DFT results

chalcopyrite AgGaSe2 (I-42d) / LDA / shear modulus (Hill average) 20.45 GPa / Young's modulus (Hill average) 55.66 GPa / elastic constant C11 86.88 GPa / elastic constant C12 59.88 GPa / elastic constant C13 57.48 GPa [experiment: C11 80.1 GPa (inelastic neutron scattering), C12 51.6 GPa (inelastic neutron scattering), C13 52.6 GPa (inelastic neutron scattering)]
hexagonal BaTiTe3 (P6_3/mmc, No. 194) / SevenNet-l3i5 (machine-learned potential) / shear modulus (Hill average) 7.85 GPa / Young's modulus (Hill average) 22.04 GPa / elastic constant C11 56.38 GPa / elastic constant C12 38.64 GPa / elastic constant C13 26.56 GPa / elastic constant C33 51.98 GPa